Formula & Symmetry & Case & Method & Remark & Result & measured \\
\hline
epsilon-HfH$_{2}$ & I4/mmm & - & DFT (LDA) & - & N(E) within ~0.4 eV of E$_{F}$ 0.209 states/eV per atom & - \\
trigonal Hf$_{2}$SSe$_{2}$Te & P3m1 & - & r2SCAN+D3(BJ) & - & unit cell dimension a 3.768 Å; lattice constant c 12.59 Å & - \\
trigonal ordered AlP$_{0.5}$As$_{0.5}$(11-20) surface & P3m1 & t$_{film}$ = 11.9 Å & hybrid DFT (HSE06) & - & E$_{vac}$ − E$_{CBM}$ 3.63 eV & - \\
FeCo2 & P-6m2 & (11-20) surface, 7.3 Å film & rev-vdW-DF2 & - & net magnetization 2.03 μB per atom & - \\
trigonal GeSi$_{2}$ & P3m1 & Ge-site Bi (Bi$_{Ge}$) (site 1 of 4), 1 out of 12 & PET-OMat-S (machine-learned potential) & - & substitution energy E$_{sub}$ 1.59 eV & - \\
fluorite CdF$_{2}$ & Fm-3m & neutral missing Cd atom (v$_{Cd}$), Cd-rich limit, 24-atom supercell & WC & - & defect formation enthalpy ΔH$_{f}$ 8.52 eV & - \\
triclinic BiSb$_{3}$Te$_{6}$ & P1 & neutral antisite Te on the Sb sublattice (Te$_{Sb}$) (site 1 of 3), 30-atom supercell & r2SCAN+D3(BJ) & - & average outward relaxation of the first-neighbor shell around the defect 0.060 Å; maximum change in position of a host atom 0.322 Å & - \\
tetragonal LiOH & P4/nmm & sheet, 3-layer & HSE06@PBE & - & valence band maximum below the vacuum level 6.36 eV & - \\
InI & Cmcm & sheet, 3 layers & PBE0@PBE & - & valence band maximum below the vacuum level 5.34 eV & - \\
KYF4 & R-3m & (11-20) surface, 5.9 Å film & rev-vdW-DF2 & - & valence band maximum below the vacuum level 8.05 eV & - \\
Lu2Se3 & Immm & (010) surface, 5.5 Å film & PET-MAD-S 1.6 (machine-learned potential) & - & γ$_{surf}$ 0.41 J m⁻² & - \\
orthorhombic BaCaSr$_{2}$Zr$_{4}$O$_{12}$ & Imm2 & - & hybrid DFT (HSE06) & - & calculated band gap 5.08 eV & - \\
gaspéite (NiCO$_{3}$) & - & neutral H interstitial defect (H$_{i}$), 40-atom supercell & DFT-PBEsol & - & maximum change in position of a host atom 0.207 Å & - \\
tetragonal KNi$_{2}$Se$_{2}$ (potassium nickel selenide) & I4/mmm & (100) surface, t$_{film}$ = 7.7 Å & DFT-PBEsol & - & vacuum work function 3.83 eV & - \\
rhombohedral ordered Si$_{0.5}$Ge$_{0.25}$Sn$_{0.25}$ & R3m & Ge-site Sb (Sb$_{Ge}$), doped with 14.3% antimony and biaxially strained by -2.4% in the (0001) plane & DFT-PBEsol & - & N(E) within ~0.4 eV of E$_{F}$ 0.213 states/eV per atom & - \\
trigonal Ta$_{2}$NbN$_{3}$ (tantalum niobium nitride) & P3 & Nb-site Bi (Bi$_{Nb}$) (3-fold site), 1 out of 6 & DFT (r2SCAN) & doubtful: it includes the strain energy of another functional's geometry & substitution energy E$_{sub}$ 5.76 eV & - \\
rhombohedral InAl$_{2}$GaO$_{6}$ (indium aluminum gallium oxide) & R3 & - & MACE-MPA-0+D3(BJ) (machine-learned potential) & - & enthalpy of formation -2.55 eV atom⁻¹ & - \\
rhombohedral LaAlH$_{6}$ (lanthanum aluminum hydride) & R-3m & (11-20) surface, t$_{film}$ = 16.1 Å & HSE06@PBE & - & calculated band gap 3.20 eV & - \\
trigonal SnGe$_{2}$Se$_{2}$Te(11-20) surface & P3m1 & t$_{film}$ = 8.3 Å & optB88-vdW & - & E$_{vac}$ − E$_{CBM}$ 4.25 eV & - \\
Si7C & P-43m & - & GFN1-xTB (tight binding) & - & N(E) within ~0.4 eV of E$_{F}$ 0.213 states/eV per atom; VRH shear modulus G 51.77 GPa; Hill-averaged Young's modulus 133.5 GPa; enthalpy of mixing ΔH$_{mix}$ with respect to pure Fd-3m carbon and Fd-3m silicon 172.7 meV per atom; Poisson's ratio (Hill) 0.290; empirical-model Hv 7.817 GPa & - \\
tetragonal Hf$_{2}$CN(110) surface & P4/mmm & t$_{film}$ = 6.8 Å & DFT-PBE & doubtful: it includes the strain energy of another functional's geometry & γ$_{surf}$ 1.59 J m⁻² & - \\
orthorhombic Y$_{3}$NbO$_{7}$ (yttrium niobium oxide) & Cmcm & - & DFT (r2SCAN) & doubtful & m$_{e}$* 1.89 m0 & - \\
monoclinic In$_{3}$Al$_{2}$P$_{4}$As & Cm & neutral missing Al atom (v$_{Al}$) (site 1 of 2), 30-atom host supercell, chemical potentials taken from the elemental phases & DFT-PBE & doubtful: it includes the strain energy of another functional's geometry & defect formation enthalpy ΔH$_{f}$ 3.61 eV & - \\
CaSi$_{2}$ (calcium silicide) & - & (11-20) film, t ≈ 10 Å, outermost Ca atoms replaced with Ba & DFT-PBEsol & - & vacuum work function 3.05 eV & - \\
monoclinic Sc$_{4}$AlInN$_{6}$ (scandium aluminum indium nitride) & C2 & - & B3LYP & - & calculated widest gap in the density of states around E$_{F}$ 2.656 eV; calculated occupied-unoccupied gap 2.656 eV & - \\
Zn5SSe2Te2 & R3m & - & Stillinger-Weber (force field) & - & atomic volume 24.6 A^3/atom & - \\
fluorite-type PtAl$_{2}$(110) surface & - & t$_{film}$ = 12.6 Å & DFT-PBE & - & vacuum work function 4.50 eV & - \\
cubic Ba$_{2}$ZrSnO$_{6}$ (barium zirconium tin oxide) & Fm-3m & O-site Cl (Cl$_{O}$), 1 out of 24 & DFT-PBEsol & - & calculated widest gap in the density of states around E$_{F}$ 2.912 eV; calculated occupied-unoccupied gap 0.000 eV & undoped BaZr0.5Sn0.5O3 (alloy, Pm-3m): band gap 4.2 eV (UV-vis diffuse reflectance at room temperature) \\
tetragonal Hf$_{2}$Ge (hafnium germanide) & I4/mcm & (101) surface, t$_{film}$ = 6.2 Å & DFT-PBEsol & - & N(E) within ~0.2 eV of E$_{F}$ 0.939 states/eV per atom & - \\
Mo4SSeTe6 & Pm, No. 6 & 2D form, 1 layer & PBE+D3(BJ) & - & average nearest-neighbor distance 2.624 Å; thickness t measured between outermost atomic centres 10.35 Å; unit cell dimension a 3.377 Å; b-axis lattice constant 6.192 Å & - \\
NbVS$_{2}$Se$_{2}$ & - & sheet & rSCAN & doubtful & net magnetization 0.28 μB per atom & - \\
ReRuB4 & P-6m2 & neutral B vacancy (site 1 of 2), 24-atom cell, from the pure elements & DFT (LDA) & doubtful: it includes the strain energy of another functional's geometry & defect formation enthalpy ΔH$_{f}$ 2.67 eV & - \\